Computed values

Mg2Bi2O7 (C2/m), in the unit cell of Mg2V2O7 / DFT (r2SCAN) / calculated lowest direct band-gap energy E_dir 1.062 eV
paramontroseite VO2, under biaxial strain of +2.4% in the (010) plane, other dimensions fixed / optB86b-vdW+SOC / net magnetic moment μ 0.33 μB per atom
Si3C (P-3m1) / GFN1-xTB (tight binding) (remark: without LO-TO splitting) / top zone-centre optical mode 663 cm⁻¹
BaZn4La (F-43m) / BEEF-vdW / formation enthalpy -0.22 eV per atom
CaY3 (P4/mmm) / HISS / mean density of states in a window of roughly ±0.2 eV centred on E_F 1.278 states/eV per atom / average band velocity magnitude at E_F 2.169 10⁵ m/s
HfTiNbN3 (I4mm) / r2SCAN+SOC / calculated energy gap 0.00 eV
MnZn3N (P4/mmm) / hybrid DFT (HSE06) (remark: doubtful) / cell volume per atom 14.2 Å³ per atom
LiAgSe (Cmme) / DFT (PBEsol) / directional harmonic mean hole mass ⟨1/m_h*⟩⁻¹ 0.450 mₑ / VRH shear modulus G 6.48 GPa / E_VRH 18.30 GPa / Poisson's ratio (Voigt–Reuss–Hill average) 0.412 / longitudinal sound velocity v_l (polycrystalline) 2.915 km/s
Zn2Sn3O8 (C2/m) / SOGGA / orientationally averaged electronic relative permittivity ε_r,∞ 4.335 / orientationally averaged refractive index in the long-wavelength limit 2.082
Rb2Na2MgZn3P4 (Fmm2) / PET-OMAD-S (machine-learned potential) / cell volume per atom 22.9 Å³ per atom
Pd3Ag3Sn2 (P-6m2) / DFT (PBEsol) / mean density of states in a window of roughly ±0.2 eV centred on E_F 0.431 states/eV per atom / VRH shear modulus G 36.05 GPa / E_VRH 99.49 GPa / elastic tensor component C11 179.6 GPa / elastic tensor component C12 113.8 GPa / elastic tensor component C13 110.8 GPa
Li2O (P4_2/mnm) / WC / cell volume per atom 9.4 Å³ per atom [lab value: Li2O (Fm-3m): volume = 8.22 Å³/atom (diffraction)]
Ta2VN3 (P6_3/mmc) / DFT (r2SCAN) / mean density of states in a window of roughly ±0.4 eV centred on E_F 0.369 states/eV per atom
Sc2SnSe4 (C2/m) / PET-OMAD-S (machine-learned potential) / formation enthalpy -1.32 eV per atom
SrCa2O3 (P-3m1) / DFT (PBEsol) (remark: without LO-TO splitting) / top zone-centre optical mode 492 cm⁻¹
HfPt2Ga (P6_3/mmc), under biaxial strain of +1.5% in the (11-20) plane / hybrid DFT (HSE06) (remark: without LO-TO splitting) / top zone-centre optical mode 228 cm⁻¹
TiAuIn2 (P4/mmm) / DFT (PBEsol) (remark: without LO-TO splitting) / top zone-centre optical mode 227 cm⁻¹
BaAl2S4 (I422) / optB88-vdW / Debye temperature from elastic constants 301.6 K
La2CN2O2 (P-3m1) / hybrid DFT (HSE06) / calculated energy gap 5.12 eV
ScInF6 (Fm-3m) / PET-MAD-S 1.6 (machine-learned potential) / formation enthalpy -3.55 eV per atom
Ba2SrSiO5 (I4/mcm) / SG4 (remark: doubtful) / directional harmonic mean hole mass ⟨1/m_h*⟩⁻¹ 1.147 mₑ
La2Ba2S3OCl2 (Pm) / hybrid DFT (HSE06) / calculated energy gap 3.33 eV
IrPd2NiGe2 (P-4m2) / DFT (r2SCAN) / calculated energy gap 0.00 eV
NiSi (Pmmn), +3% shear strain between [010] and [100] / AM05 / calculated energy gap 0.00 eV [lab value: unstrained NiSi (Pnma): band gap = 0 eV (a metal, no gap)]
NaLi2MoF6 (R-3), ε_[0001] = -3%, uniaxial / hybrid DFT (HSE06) / mean lateral strain ε_lat 1.039 %
Ag2PS4 (I-42m) / DFT (r2SCAN) / cell volume per atom 23.6 Å³ per atom
FeMo2Mn (F-43m) / MACE-MPA-0 (machine-learned potential) / formation enthalpy 0.12 eV per atom
Ca2SnGeS4 (P2/m) / DFT (LDA) / cell volume per atom 21.8 Å³ per atom
ZrTi2Ni3Si3 (P3m1), under biaxial strain of +1.5% in the (0001) plane / DFT (LDA) / calculated energy gap 0.65 eV
MgB2Se3S (Cm) / DFT (r2SCAN) / ε(0) 9.6
L21 ScPd2In / PET-OMAD-S (machine-learned potential) (remark: without LO-TO splitting) / top zone-centre optical mode 213 cm⁻¹
Cd2Zr3O8 (C2/m) / hybrid DFT (HSE06) / bulk modulus B_0 124 GPa